compound  space group  case  experimental value  functional  remark  result
TaNbC2  No. 123  -  -  DFT (PBE)  without LO-TO splitting  highest-frequency Γ mode without LO–TO splitting 599 1/cm
SrAuBi  No. 194  +1% biaxial strain in the (10-10) plane  -  SevenNet-l3i5 (machine-learned potential)  without LO-TO splitting  highest-frequency Γ mode without LO–TO splitting 90 1/cm
Mg5S4Te  No. 119  -  -  DFT (PBE)  -  cell volume per atom 25.0 Å³/atom
ScAlP2  No. 160  -  -  DFT (PBE)  -  hole conductivity effective mass (directional harmonic mean) 0.589 mₑ
MnTe  Fm-3m  -  MnTe (F-43m): highest zone-centre phonon 190 cm⁻¹ (film, 17 K, Raman scattering)  DFT (PBEsol)  not the ground state; without LO-TO splitting  highest-frequency Γ mode without LO–TO splitting 164 1/cm
GeSi3C6  No. 8  -  -  optB88-vdW  -  electronic density of states near the Fermi level (within about 0.2 eV) 0.090 states/eV per atom
TaTi3Si4  No. 47  +1.6% uniaxial strain along [100]  -  DFT (PBEsol)  -  electronic density of states near the Fermi level (within about 0.2 eV) 0.594 states/eV per atom; total energy per atom referenced to zero strain 1.822 meV atom⁻¹; uniaxial stress (+ tensile, − compressive) 2.391 GPa
Sn2PbSi  No. 11  -  -  DFT (PBEsol)  -  formation energy per atom 0.21 eV/atom
AgAuSSe  No. 160  -  -  r2SCAN meta-GGA  -  cell volume per atom 23.9 Å³/atom
WS2  No. 194  -1% biaxial strain in the (0001) plane  WS2 (layered van der Waals crystal, P63/mmc): band gap 1.4 eV (300 K, ionic liquid-gated ambipolar transistor transfer curves)  GW (G0W0@PBE)  -  calculated E_g 1.28 eV
wurtzite LiF  No. 186  +1% biaxial strain in the (11-20) plane  unstrained LiF (NaCl structure, Fm-3m): band gap 13.6 eV  WC  -  calculated E_g 7.37 eV
Sc2InGaS6  No. 187  -  -  DFT-LDA  -  cell volume per atom 21.1 Å³/atom
Co2CuNi  No. 65  -  -  PW91  -  total magnetic moment per atom 0.95 μB per atom
Ga2Al2SnO8  No. 12  -  -  r2SCAN meta-GGA  -  mean bond length between the Sn site and its 6 nearest neighbours 2.049 Å
BP  -  freestanding sheet  -  RPBE  -  valence band maximum below the vacuum level 5.08 eV
CoPt2NiSi4  No. 6  -  -  r2SCAN meta-GGA  -  mean radius of the first coordination shell around the silicon site 2.448 Å